Computed values

Compound  Space group  Method  Cell volume per atom [A^3/atom]  lab value
Mn4Ti3Ge5O20  P-1  r²SCAN+U  11.9  -
ordered Hg0.75Cd0.25O  P-43m  r2SCAN meta-GGA  17.5  -
wurtzite aluminum antimonide  -  HSE06 hybrid DFT  29.4  AlSb (F-43m): volume 28.86 Å³/atom (diffraction)
Na2PdSn  F-43m  r²SCAN+rVV10  19.7  -
Sc2(CHN2)(CH2O2N)(OH)2F2  P1  HSE06 hybrid DFT  11.3  -
Li2La2Y4Ga  I4/mmm  r2SCAN meta-GGA  29.0  -
6H-AlAs  P63mc  r2SCAN meta-GGA  22.9  AlAs (F-43m): volume 22.67 Å³/atom (diffraction)
NaCuSiS3  Cc  r2SCAN meta-GGA  20.3  -
NaW3Te3  P63/m  r²SCAN+rVV10  24.6  -
CdGa2SnP4  I-4  HSE06+D3  21.9  -
LiMg2Be8AlN8  P312  HSE06 hybrid DFT  7.2  -
MnPtGe  Pnma  r2SCAN meta-GGA  16.2  -
Ac2Ge2O7  P-1  r2SCAN meta-GGA  15.5  -
ordered Ge0.625Si0.375  P63mc  HSE06 hybrid DFT  21.7  -
Fe2Ir  Cmcm  r2SCAN meta-GGA  13.0  -
CdAu2SiS4  P-4  r2SCAN meta-GGA  29.5  -